First-principles data

| Formula | Symmetry | Case | Method | Result | observed |
|---|---|---|---|---|---|
| cubic PbTiO3 | No. 221 | started as Pmmm | rVV10 | calculated band gap 1.61 eV | - |
| MgY2O4 | I4/mmm | - | DFT (PBEsol) | lowest optical phonon at the zone centre (negative if imaginary) -109.1 cm⁻¹ | - |
| IrCoAl4 | No. 65 | +0.75% uniaxial strain along [100] | MACE-MPA-0 (machine-learned potential) | energy relative to the unstrained cell 0.798 meV/atom; uniaxial stress, positive in tension 2.136 GPa | - |
| δ-TiH2 | No. 225 | - | LAK | volume 7.3 Å³ per atom | volume = 7.25 Å³/atom (diffraction) |
| ordered Mg0.25Hg0.75S | No. 6 | - | LAK | calculated smallest direct gap 0.847 eV | - |
| SnCSe4 | No. 5 | at 7.5 GPa | DFT (PBEsol) | calculated band gap 0.00 eV | - |
| BiAsSe2Te | - | nanosheet, +1% biaxial strain in its plane | PET-OMAD-S (machine-learned potential) | energy relative to the unstrained cell 1.211 meV/atom; mean in-plane stress, positive in tension 0.679 N/m | - |
| FeReS4 | No. 10 | - | DFT (PBE) | volume 15.1 Å³ per atom | - |